Calculations on Na2NiSe2 (space group Cmc21) with HSE06 hybrid DFT yield a computed minimum direct energy gap of 2.46 eV.

With HSE06 hybrid DFT, we obtain for Be4IBrF6 (space group C2) a computed minimum direct energy gap of 5.89 eV.

With HSE06 hybrid DFT, we obtain for InHfNbN4 (space group Ima2) a computed minimum direct energy gap of 1.82 eV.

Calculations on KTb2CuS4 (space group Cmcm) with HSE06 hybrid DFT (remark: 4f levels left out) yield a computed minimum direct energy gap of 2.04 eV.

With HSE06 hybrid DFT, we obtain for SmSF (space group P4/nmm) (remark: 4f levels left out) a computed minimum direct energy gap of 2.06 eV. When it is measured, the band gap is 2.53 eV (optical absorption edge).

With HSE06 hybrid DFT, we obtain for Li2SnSe3 (space group Cc) a computed minimum direct energy gap of 2.17 eV.

With r2SCAN meta-GGA, we obtain for CdReCO6 (space group P-1) a computed minimum direct energy gap of 3.67 eV.

Calculations on Ba5SrC12O12N12 (space group R32) with HSE06 hybrid DFT yield a computed minimum direct energy gap of 6.01 eV.

Calculations on TiAuAl (space group F-43m) with DFT (PBEsol) yield a computed minimum direct energy gap of 0.77 eV.

Calculations on RbTlTeO3 (space group Pmn21) with r2SCAN meta-GGA yield a computed minimum direct energy gap of 2.38 eV.

With PBE0, we obtain for Zn4TiSnO8 (space group Pmc21) a computed minimum direct energy gap of 4.16 eV, a computed band gap with SOC of 4.15 eV and a ρ of 5.87 g/cm³.

Calculations on Ba2OF2 (space group P-3m1) with HSE06 hybrid DFT yield a computed minimum direct energy gap of 5.11 eV.

Calculations on RaPbF4 (space group Cm) with HSE06 hybrid DFT yield a computed minimum direct energy gap of 6.31 eV, a computed band gap with SOC of 5.61 eV, a ρ of 7.07 g/cm³ and a formation energy ΔEcp relative to the most competing phases of 15 meV/atom.

With HSE06 hybrid DFT, we obtain for tetragonal NaAlH4 a computed minimum direct energy gap of 5.97 eV.

Calculations on Tl2PdS2 (space group Pbam) with HSE06 hybrid DFT yield a computed minimum direct energy gap of 1.32 eV and a computed band gap with SOC of 0.51 eV.

With HSE06 hybrid DFT, we obtain for AlAsO4 (space group I-4) a computed minimum direct energy gap of 6.59 eV, a ρ of 2.73 g/cm³ and a formation energy ΔEcp relative to the most competing phases of -123 meV/atom. Experimentally, AlAsO4 (alarsite, P3121) has a density of 3.32 g/cm³.

Calculations on CaMgSi (space group Pnma) with r2SCAN meta-GGA yield a computed minimum direct energy gap of 0.18 eV. Experimentally, it has a band gap of 0.26 eV (photoemission).

Calculations on Na2(NO3)(OH) (space group P1) with r2SCAN+rVV10 yield a computed minimum direct energy gap of 2.84 eV.

Calculations on Ti3O4(OH)4 (space group C2) with r2SCAN meta-GGA yield a computed minimum direct energy gap of 2.54 eV.

Calculations on CsHfIO6 (space group Imma) with HSE06 hybrid DFT yield a computed minimum direct energy gap of 2.79 eV.

Calculations on NaPb2BiTe4 (space group P2/m) with r2SCAN+rVV10 yield a computed minimum direct energy gap of 0.65 eV.

With HSE06 hybrid DFT, we obtain for orthorhombic ZnSb a computed minimum direct energy gap of 0.95 eV.

Calculations on NaAlSiO4 (space group Cc) with HSE06 hybrid DFT yield a computed minimum direct energy gap of 6.42 eV and a ρ of 2.55 g/cm³. In the lab, NaAlSiO4 (nepheline, hexagonal, P63) shows a density of 2.619 g/cm³.

Calculations on Hg4ScF5 (space group Cmmm) with HSE06 hybrid DFT yield a computed minimum direct energy gap of 2.20 eV.